Computed values

RbLu2TaO6 in P21/m by r2SCAN+rVV10 → formation energy per atom -3.3 eV atom⁻¹
rhombohedral RbMn3CrO8 in No. 166 by r2SCAN+rVV10 → volume per atom 15 Å3/atom
nickel (Ni) by DFT (PBE) → maximum atomic magnetic moment μ_max 0.68 μ_B, μ_0M 0.69 T, abs(P(E_F)) 80 %, energetic preference for ferromagnetism over the lowest-lying alternative ordering 46 meV per magnetic atom [experiment: ordered moment = 0.6 μB (fcc, for Ni, 0 K, neutron diffraction), saturation magnetisation = 0.608 T (fcc)]
monoclinic NaB2F7 in No. 5 by DD-r2SCANH → E_g^dir − E_g (DD-r2SCANH) 0.01 eV
MgCr2O4 in Fd-3m by PET-OMat, Reuss's bound at 300 K, on a structure that the potential relaxed and DFT didn't → K_R (300 K, MLIP) 158.6 GPa [experiment: bulk modulus = 182.5 GPa (normal spinel, literature compression study)]
hexagonal palladium dichloride (PdCl2) in No. 175 by DFT (PBE) → ρ 2.64 g/cm³, decomposition energy ΔE_d (compound minus competing phases) 17 meV per atom, E_coh per atom 2.71 eV atom⁻¹ [experiment: PdCl2 (phase not stated): density = 4 g/cm³ (291 K), cohesive energy = 2.83 eV per atom (heats of formation)]
rhombohedral BaZnOTe in No. 160 by HSEsol → net magnetization 0.0 Bohr magnetons per atom
tetragonal LiCr2F6 in No. 102 by r2SCAN+U → ρ 3.66 g/cm³, decomposition energy ΔE_d (compound minus competing phases) 14 meV per atom
orthorhombic Ba4CdZnP4 in No. 23 by DD-RSH-CAM with spin-orbit coupling → theoretical E_g^dir − E_g (DD-RSH-CAM) 0.12 eV
rhombohedral LiFe2RuO6 in No. 146 by r2SCAN+rVV10 → maximum atomic magnetic moment μ_max 3.75 μ_B, μ_0M 0.35 T
orthorhombic strontium zirconium oxide (SrZrO3) in No. 74 by hybrid DFT (HSE06) → theoretical lowest direct bandgap 5.31 eV, ρ 5.45 g/cm³ [experiment: SrZrO3 (Pnma): density = 5.48 g/cm³]
cubic dicesium telluride (Cs2Te) in No. 225 by DFT (r2SCAN) → volume per atom 60 Å3/atom
tetragonal KNiCoSe2 in No. 119 by DFT (r2SCAN) → μ_0M 0.00 T, abs(P(E_F)) 0.0 %, energetic preference for ferromagnetism over the lowest-lying alternative ordering -4.7 meV per magnetic atom
rhombohedral ZrNbMoB7 in No. 166 by DFT (PBE) → rigidity modulus 199 GPa, Young's modulus (Y) 480 GPa
BaNbO2N in Pmc21 by r2SCANh → theoretical band gap 2.8 eV [experiment: BaNbO2N (alloy, Pm-3m): band gap = 1.7 eV]
hexagonal CsNiWCl6 in No. 187 by r2SCAN+U+rVV10 → theoretical lowest direct bandgap 2.95 eV